Computed values

| crystal | space group | functional | result | experimental value |
|---|---|---|---|---|
| TiRh₂Al₈ | No. 71 | r²SCAN | bulk modulus 130 GPa | - |
| FeB-type YCu | Pnma | r²SCAN | ratio of absorption cross-section to particle volume for a small sphere suspended in water at wavelengths of 400 to 700 nm 25 μm²/μm³; ratio of absorption cross-section to particle volume for a small sphere suspended in water at wavelengths of 700 to 1350 nm 5.8 μm²/μm³ | - |
| YNb₂O₆ | No. 12 | HSE | magnitude of the largest Nb magnetic moment within atomic spheres 0.22 Bohr magnetons | - |
| LiVP₂Se₆ | No. 5 | r2SCAN+rVV10 | local magnetic moment on V 1.80 Bohr magnetons | - |
| Y₂Ir₄Ga₃Ge | No. 115 | r²SCAN | Ir–Ga nearest-neighbor distance 2.43 Å; Ir–Ge nearest-neighbor distance 2.47 Å; Y–Ir nearest-neighbor distance 3.16 Å | - |
| scheelite-type samarium(III) arsenate | - | r²SCAN | As–O nearest-neighbor distance 1.70 Å; Sm–O nearest-neighbor distance 2.40 Å | - |
| Ca₂Au₄InSi₃ | No. 115 | r²SCAN | calculated band-gap energy 0.00 eV | - |
| EuPuF₆ | No. 225 | r²SCAN | saturation magnetization 0.68 T; spin polarization ratio at the Fermi level 100 % | - |
| RhCu | Pmmn | r²SCAN | formation energy 0.06 eV per atom | - |
| DyHg3 | P63/mmc | r²SCAN | reflectance (λ = 450 nm) 59 %; reflectance (λ = 550 nm) 64 %; reflectance (λ = 633 nm) 72 %; reflectance (λ = 650 nm) 73 % | - |
| ordered ZrBr₀.₅Cl₁.₅ | No. 187 | r2SCAN+rVV10 shifted to the HSE06 gap | refractive index n (λ → ∞) 2.91; ε_inf 8.48; refractive index at 589 nm 4.34; double refraction at long wavelengths 1.000; birefringence at a wavelength of 589 nm 2.562; direct absorption edge (α = 1 μm⁻¹) 1.92 eV | - |
| Pt2GaSi2 | P63/mmc | r²SCAN | V/N 16.3 A^3/atom | - |
| Ba₃Ta₂Se₈ | No. 3 | r2SCAN+rVV10 | formation energy relative to the convex hull 0.0 meV/atom; crystal binding energy relative to isolated atoms 5.07 eV per atom; crystal density 6.36 g/cm3; formation energy with SOC -1.607 eV per atom | - |
| ordered CsSr₀.₅Ca₀.₅Br₃ | No. 225 | r2SCAN+rVV10 | Cs 5p PDOS per atom integrated over occupied states 6.0; VBM-referenced center of mass of the occupied Cs 5p partial DOS -6.69 eV; Br 4p PDOS per atom integrated over occupied states 5.8; VBM-referenced center of mass of the occupied Br 4p partial DOS -0.97 eV | - |
| (NH4)2Co(H2P2O7)2·2H2O | P-1 | r2SCAN+U+rVV10 | local magnetic moment on Co 2.64 Bohr magnetons | - |
| CoO2 | C2/m | r2SCAN+U | V/N 8.9 A^3/atom | CoO2 (Cm): volume 10.12 Å³/atom (diffraction) |
| Pb₂TeO₅ | No. 15 | r²SCAN | bulk-to-shear modulus ratio 2.27; compressional wave velocity 3.83 km s⁻¹; vt 2.01 km s⁻¹; average sound velocity 2.25 km s⁻¹; Debye temperature θD 273 K; amorphous limit of the lattice thermal conductivity 0.72 W m⁻¹ K⁻¹ | - |
| PdRhSe4 | P2/m | r2SCAN+rVV10 | partial DOS of Pd 4d states at EF per eV and Pd atom 0.14; partial DOS of Rh 4d states at EF per eV and Rh atom 0.29; partial DOS of Se 4p states at EF per eV and Se atom 0.27 | - |
| Sc2CoGeSi | C2/m | r²SCAN | average QTAIM atomic volume of Sc 11.4 Å^3; average QTAIM atomic volume of Co 15.7 Å^3; average QTAIM atomic volume of Ge 26.1 Å^3; average QTAIM atomic volume of Si 17.5 Å^3 | - |
| Ba2NiPtN | P4/mmm | r²SCAN | bulk modulus 71 GPa | - |
| SrPtCuGe₂ | No. 119 | r²SCAN | intraband plasma frequency 5.36 eV; RMS Fermi velocity 6.79 ×10⁵ m/s; ρ0λ product 12.4 ×10⁻¹⁶ Ω m²; smallest intraband plasma frequency 5.25 eV; largest principal value of ωp 5.58 eV; figure of merit ρλ along the optimal transport axis 12.0 ×10⁻¹⁶ Ω m² | - |
| Sc₅In | No. 65 | r²SCAN | net spin moment 0.00 Bohr magnetons per atom | - |
| K₂NaScO₃ | No. 67 | r²SCAN | V/N 17.8 A^3/atom | - |
| ScTi2Ir9 | P4/mmm | r²SCAN | colour parameter L* 81; a* (CIELAB colour) -2; CIE b* -4; CIE 1976 a,b chroma 5 | - |